SrMgAu2Si2 (space group P-3m1, trigonal) was studied in PBEsol, where its E_form equals -0.53 eV per atom. Ba2CdTe2F2 (space group P-4m2, tetragonal) was studied in HSE06, where its E_form equals -2.49 eV per atom. Within HSE06, CaNi3Al2 (space group P6/mmm, hexagonal) (remark: doubtful: it includes the strain energy of another functional's geometry) is found to have an E_form of -0.49 eV per atom. BaVBiO6 (space group P312, trigonal) was studied in r²SCAN, where its E_form equals -2.07 eV per atom. Within LDA, Cr4Zn (space group I4/m, tetragonal) (remark: doubtful: it includes the strain energy of another functional's geometry) is found to have an E_form of 0.16 eV per atom. Within r²SCAN, TiSiC2 (space group P63mc) is found to have an E_form of -0.26 eV per atom. La2PtAuZn4 (space group Amm2, orthorhombic) was studied in MS0 (remark: doubtful: it includes the strain energy of another functional's geometry), where its E_form equals -0.66 eV per atom. Within PBEsol, ordered Rb2Te0.5Se0.5 (space group P4/mmm, tetragonal) is found to have an E_form of -1.01 eV per atom. Au2NiIn (space group I4/mmm, tetragonal) was studied in rMS-RPBEl (remark: doubtful: it includes the strain energy of another functional's geometry), where its E_form equals -0.07 eV per atom. NiPd3Ag (space group C2/c, monoclinic) was studied in SevenNet-l3i5 (machine-learned potential), where its E_form equals 0.06 eV per atom. Within r2SCAN+SOC, Rb2TiCl6 (space group P-3m1, trigonal) is found to have an E_form of -2.10 eV per atom. Experimentally, Rb2TiCl6 (Fm-3m) has a formation enthalpy of -1767 kJ/mol. Ca4Cd4SiGe3 (space group I4mm, tetragonal) was studied in BEEF-vdW (remark: doubtful: it includes the strain energy of another functional's geometry), where its E_form equals -0.37 eV per atom. ScRhCuAl (space group F-43m) was studied in PET-OMAD-S (machine-learned potential), where its E_form equals -0.69 eV per atom. Al6N5P (space group P31m, trigonal) was studied in PET-OMAD-S (machine-learned potential), where its E_form equals -1.22 eV per atom. Within AM05, CsKRb2Mg4P4 (space group I4mm) is found to have an E_form of -0.59 eV per atom. Mg2Si2PAs3 (space group C2, monoclinic) was studied in LDA, where its E_form equals -0.32 eV per atom. Within r²SCAN, V2S3 (space group R-3c, rhombohedral) is found to have an E_form of -1.08 eV per atom. Within HSE06, CdCN2 (space group I-42d, tetragonal) (remark: doubtful: it includes the strain energy of another functional's geometry) is found to have an E_form of 0.09 eV per atom. Within PBEsol, Bi2Te2Se (space group Immm, orthorhombic) is found to have an E_form of -0.19 eV per atom. When Bi2Te2Se (R-3m) is measured, the formation enthalpy is -102 kJ/mol (at 298 K, by electromotive force measurements). Sr2ZnO3 (space group Immm, orthorhombic) was studied in MS-PBEl, where its E_form equals -2.16 eV per atom. InGa3P3Sb (space group P3m1, trigonal) was studied in HSE06, where its E_form equals -0.33 eV per atom. Within LDA, SnGe3SeTe3 (space group Pm, monoclinic) is found to have an E_form of -0.11 eV per atom. Within PBEsol+D3(BJ), Zn3Ga3Sb2AsS3 (space group Cm, monoclinic) (remark: doubtful: it includes the strain energy of another functional's geometry) is found to have an E_form of -0.40 eV per atom. AlAu3 (space group Pm-3m, cubic) was studied in vdW-DF-cx, where its E_form equals -0.20 eV per atom.